r2SCAN meta-GGA run on La2PtSi2 in C2/m (remark: doubtful: it includes the strain energy of another functional's geometry) finished: heat of formation = -1.07 eV per atom
r2SCAN meta-GGA run on ThCs2Br5I in #107 finished: a = 8.097 Å, c = 11.60 Å
rVV10 run on Be2H4BNO3F2 in R3, Si substituting for B, 1 in 4 finished: cell spin magnetic moment = 1 Bohr magnetons, max. atomic spin moment m_s = 0.131 Bohr magnetons
DFT (PBEsol) run on Ga6CrLa2 in #225 (remark: not the ground state) finished: volume = 19.5 A^3/atom
r2SCAN meta-GGA run on Mg4CaBa3 in #123, indium-on-magnesium substitution (9-fold site), 1 in 16 finished: average DOS within approximately ±0.4 eV of the Fermi level = 0.871 states/eV per atom
HSE06 hybrid DFT run on stannite CZGS, chromium-on-copper substitution, 1 in 10 finished: calculated HOMO-LUMO energy gap ΔE_HL = 0.924 eV, cell spin magnetic moment = 5 Bohr magnetons, max. atomic spin moment m_s = 3.884 Bohr magnetons
DFT-LDA run on AlGeS3 in #162 (remark: doubtful: it includes the strain energy of another functional's geometry) finished: heat of formation = -0.77 eV per atom
r2SCAN meta-GGA run on TaCoBaO5 in #15, (110) face, 10.6 Å film finished: magnetic moment = 0.50 μB per atom
LDA (VWN)+SOC run on Ti3Sb in #221 finished: average DOS within approximately ±0.2 eV of the Fermi level = 1.540 states/eV per atom, average Fermi velocity = 2.261 10⁵ m/s
DFT (PBEsol) run on Rh3W in #59, (001) face, 4.7 Å film finished: vacuum work function = 5.08 eV
mBEEF run on NbTa2Sr4LiO12 in #139 (remark: doubtful) finished: direction-averaged hole mass m_h (harmonic mean) = 1.616 m_e
HSE06 hybrid DFT run on CuCaAs in #187, neutral calcium-site vacancy, 24-atom cell, from the pure elements (remark: doubtful: it includes the strain energy of another functional's geometry) finished: ΔE_f = 3.58 eV
PET-OMAD-S (machine-learned potential) run on Au2Nb3 in #139 finished: volume = 17.2 A^3/atom [measured: volume 17.34 Å³/atom (diffraction)]
DFT-LDA run on Al5Ir6Zr in #65, (010) face, 18.8 Å film finished: average DOS within approximately ±0.2 eV of the Fermi level = 0.442 states/eV per atom
DFT (PBEsol) run on Ga4Ba3Si2 in #12, (110) face, 16.2 Å film finished: average DOS within approximately ±0.2 eV of the Fermi level = 0.530 states/eV per atom
LDA (VWN) run on Ag4Mg6Ba in #187 finished: average DOS within approximately ±0.4 eV of the Fermi level = 0.542 states/eV per atom
HSE06 hybrid DFT run on Cd2HgSeTe2 in Cm, (010) surface, 4.5 Å film finished: calculated E_g^dir = 2.438 eV
HISS+SOC run on trilithium niobate in #139, (100) face, 8.2 Å film finished: calculated E_g^dir = 5.383 eV
r2SCAN meta-GGA run on AgIn6Au5Sn3 in P1, neutral Sn-on-Au antisite (next to 1 Ag, 6 In and 1 Sn), 30-atom cell finished: average DOS within approximately ±0.4 eV of the Fermi level = 0.319 states/eV per atom
N12 run on SC16 gallium(III) arsenide, tungsten-on-gallium substitution, 1 in 16 (remark: doubtful) finished: cell spin magnetic moment = 0.482 Bohr magnetons, max. atomic spin moment m_s = 0.325 Bohr magnetons
DFT (PBEsol) run on ZnCdO2 in #8 finished: a = 22.77 Å, b-axis lattice constant = 3.369 Å, c = 5.949 Å
SevenNet-l3i5 (machine-learned potential) run on davemaoite (monocalcium silicate) in #221, tantalum-on-calcium substitution, 1 in 8 (remark: doubtful: the cell's symmetry or starting geometry may have kept it from a lower structure) finished: ΔE_sub = 7.45 eV
r2SCAN meta-GGA run on Pb3Zr5 in #193, neutral interstitial hydrogen atom, 32-atom cell finished: largest displacement of a host atom = 0.022 Å
optB86b-vdW run on ZnRhSc2 in #225, (110) face, 4.6 Å film finished: vacuum work function = 3.51 eV